Computed values

1. orthorhombic ordered GaTe0.25Se0.75 (Pmn21): MN12-SX calculated widest gap near the Fermi level 1.092 eV, calculated gap between filled and empty levels 1.092 eV
2. orthorhombic Ca2NbN3 (Cmc21), C replacing N (C_N) (5-fold site), 8.33% C: HSE06 calculated widest gap near the Fermi level 1.691 eV, calculated gap between filled and empty levels 1.484 eV, net spin moment of the cell 1 μB, largest spin moment on one atom 0.473 μB
3. triclinic MgP2H10O10 (P-1): HSE06+D3 calculated widest gap near the Fermi level 7.201 eV, calculated gap between filled and empty levels 7.201 eV
4. wurtzite ZnS (P63mc), Ti substituting for Zn, 1 in 18: PBEsol calculated widest gap near the Fermi level 2.118 eV, calculated gap between filled and empty levels 0.000 eV [experimental value: undoped ZnS (2H, P63mc): band gap = 3.91 eV (2 K, gap at Gamma)]
5. triclinic CuWO4: HISS (remark: not the ground state; doubtful) calculated widest gap near the Fermi level 3.875 eV [experimental value: band gap = 2.3 eV]
6. triclinic TlSbSe2 (P1): HISS calculated widest gap near the Fermi level 1.269 eV, calculated gap between filled and empty levels 1.269 eV [experimental value: TlSbSe2 (monoclinic, P21): band gap = 0.82 eV (single crystal)]
7. triclinic ZnIn3AsTe4 (P1), Sb replacing Zn (Sb_Zn), 1 in 4: GAM calculated widest gap near the Fermi level 0.662 eV, calculated gap between filled and empty levels 0.000 eV
8. Rb2LaBiS4 (P2/m), neutral S vacancy (next to 1 Bi and 2 La), 32-atom cell: HSE06 calculated widest gap near the Fermi level 1.615 eV, calculated gap between filled and empty levels 1.615 eV
9. orthorhombic KCuS (Pnma), I replacing S (I_S), 1 in 8: r2SCAN calculated widest gap near the Fermi level 0.908 eV, calculated gap between filled and empty levels 0.333 eV
10. monoclinic ordered Sn0.5Ge0.1Si0.4 (Cm), neutral Ge antisite on the Si site (Ge_Si) (next to 4 Sn), 30-atom cell: r²SCAN50 calculated widest gap near the Fermi level 2.440 eV, calculated gap between filled and empty levels 2.440 eV
11. vacancy-ordered double perovskite Cs2TeBr6 (Fm-3m), neutral Cs vacancy, 36-atom cell: PBEsol calculated widest gap near the Fermi level 1.891 eV [experimental value: undoped Cs2TeBr6 (Fm-3m): optical gap = 2.68 eV (powder, UV-visible absorption)]
12. CdI2-type SiS2 (P-3m1), Re substituting for Si, 1 in 24: r²SCAN+rVV10 calculated widest gap near the Fermi level 0.693 eV, calculated gap between filled and empty levels 0.693 eV
13. orthorhombic Mg2SiO4 (Fddd), In replacing Si (In_Si), 1 in 4: HSEsol (remark: doubtful: the run may have ended in a false, metastable or unconverged electronic or spin state) calculated widest gap near the Fermi level 4.439 eV, calculated gap between filled and empty levels 0.000 eV, largest spin moment on one atom 0.181 μB [experimental value: undoped Mg2SiO4 (forsterite, Pnma): band gap = 8.7 eV (300 K, normal-incidence specular reflectance)]
14. monoclinic Hf4Sn4Ge8SO31 (Cm): HSE12+SOC calculated widest gap near the Fermi level 3.018 eV, calculated gap between filled and empty levels 3.018 eV
15. alpha-MoO3 (Pnma), Zr substituting for Mo, 25% Zr: HSE12 calculated widest gap near the Fermi level 2.363 eV, calculated gap between filled and empty levels 2.363 eV [experimental value: undoped MoO3 (Pnma): band gap = 2.9 eV]
16. SnSi6 (R3m): HSE06 calculated widest gap near the Fermi level 0.588 eV, calculated gap between filled and empty levels 0.588 eV
17. monoclinic BiAt (C2/m), P replacing Bi (P_Bi) (5-fold site), 1 in 12: MS0 calculated widest gap near the Fermi level 0.324 eV, calculated gap between filled and empty levels 0.324 eV
18. orthorhombic In3PAsSb (Pmm2): HSE06 calculated widest gap near the Fermi level 0.322 eV, calculated gap between filled and empty levels 0.322 eV
19. orthorhombic Ga3AlP3As (Pmm2), Pb replacing Al (Pb_Al), 1 in 4: PBEsol calculated widest gap near the Fermi level 0.534 eV, calculated gap between filled and empty levels 0.000 eV
20. orthorhombic ordered Hf0.25Zr0.75O2 (C222), neutral interstitial Hf (Hf_i), 36-atom cell: M05-2X (remark: doubtful: a label or description may not fit the structure that was computed) calculated widest gap near the Fermi level 4.587 eV, calculated gap between filled and empty levels 3.356 eV
21. SiC2N4 (Pn-3m), Cd substituting for Si, 1 in 4: HSE06 calculated widest gap near the Fermi level 4.497 eV, calculated gap between filled and empty levels 0.777 eV, net spin moment of the cell 2 μB, largest spin moment on one atom 0.252 μB
22. rhombohedral MnCr2SnO6 (R3), Ni replacing Cr (Ni_Cr) (site 2 of 2), 1 in 8: HSE06 calculated widest gap near the Fermi level 2.492 eV, calculated gap between filled and empty levels 0.000 eV, net spin moment of the cell 4 μB, largest spin moment on one atom 4.546 μB
23. trigonal RbMgSbBr6 (P312), Te replacing Br (Te_Br), 5.56% Te: HSE06 calculated widest gap near the Fermi level 2.049 eV, calculated gap between filled and empty levels 1.443 eV, net spin moment of the cell 1 μB, largest spin moment on one atom 0.614 μB
24. rhombohedral CdAlSbSe (R3m), Sn replacing Sb (Sn_Sb), 1 in 16: LDA calculated widest gap near the Fermi level 0.208 eV, calculated gap between filled and empty levels 0.000 eV
25. monoclinic Ga6AlN7 (Cm), neutral Ga antisite on the N site (Ga_N) (site 2 of 7), 28-atom cell: PBEsol (remark: doubtful: the moment doesn't fit the electron count, so bands are partly filled on this k-mesh) calculated widest gap near the Fermi level 0.861 eV, calculated gap between filled and empty levels 0.000 eV
26. monoclinic ordered AlAs0.4Sb0.6 (Cm), neutral Al vacancy (V_Al) (site 5 of 5), 70-atom cell: HSE06 calculated widest gap near the Fermi level 0.901 eV, calculated gap between filled and empty levels 0.000 eV
27. Cd2Zn6S5Se3 (P3m1), neutral S-on-Se antisite (next to 4 Cd), 48-atom cell: HSE06 calculated widest gap near the Fermi level 2.120 eV, calculated gap between filled and empty levels 2.120 eV
28. orthorhombic CaMg2Ti2O7 (Imm2), La replacing Ca (La_Ca), 1 in 4: r2SCAN calculated widest gap near the Fermi level 2.651 eV, calculated gap between filled and empty levels 0.000 eV
29. trigonal Ge2As2Te5 (P-3m1), Sb replacing Ge (Sb_Ge), 25% Sb: HSE06 calculated widest gap near the Fermi level 0.281 eV, calculated gap between filled and empty levels 0.000 eV
30. monoclinic ScBi2SbTe6 (Pm): DD-RSH-CAM calculated widest gap near the Fermi level 0.943 eV, calculated gap between filled and empty levels 0.943 eV
31. rhombohedral ScGa3Al3N7 (R3m): HSE06 calculated widest gap near the Fermi level 2.563 eV, calculated gap between filled and empty levels 2.563 eV
32. triclinic Na6Ca3Ge3SeBr17 (P1): LDA calculated widest gap near the Fermi level 2.659 eV, calculated gap between filled and empty levels 0.229 eV